{"compound": "Ba2ZnOsO6", "space_group": "Fm-3m", "method": "r²SCAN", "mean atomic volume [A^3/atom]": 13.2}
{"compound": "BaO16V8", "space_group": "P-1", "method": "r2SCAN+U", "mean atomic volume [A^3/atom]": 11.7}
{"compound": "O6P2Pd", "space_group": "Pmna", "method": "r²SCAN", "mean atomic volume [A^3/atom]": 13.6, "experiment": "volume = 13.41 Å³/atom (diffraction)"}
{"compound": "ThCr2Si2-type As2BaRh2", "method": "r²SCAN", "mean atomic volume [A^3/atom]": 21.4}
{"compound": "As3NaZn4", "space_group": "R-3m", "method": "r²SCAN", "mean atomic volume [A^3/atom]": 20.2, "experiment": "volume = 20.61 Å³/atom (200 K, diffraction)"}
{"compound": "BaNd2O4", "space_group": "Pnma", "method": "r²SCAN", "mean atomic volume [A^3/atom]": 17.2}
{"compound": "Lu2CuO4", "space_group": "I4/mmm", "method": "r²SCAN", "mean atomic volume [A^3/atom]": 11.7}
{"compound": "O6Ta2Ti", "space_group": "P42/mnm", "method": "r2SCAN+U", "mean atomic volume [A^3/atom]": 11.8}
{"compound": "Mn2NiO8", "space_group": "P-3", "method": "r2SCAN+U+rVV10", "mean atomic volume [A^3/atom]": 13.0}
{"compound": "Cu3PS2Se2", "space_group": "Pmn21", "method": "r²SCAN", "mean atomic volume [A^3/atom]": 18.7}
{"compound": "La4Zr3O12", "space_group": "P-1", "method": "r²SCAN", "mean atomic volume [A^3/atom]": 15.0}
{"compound": "F4KSc", "space_group": "C2/m", "method": "r²SCAN", "mean atomic volume [A^3/atom]": 16.7, "experiment": "volume = 16.71 Å³/atom (293 K, diffraction)"}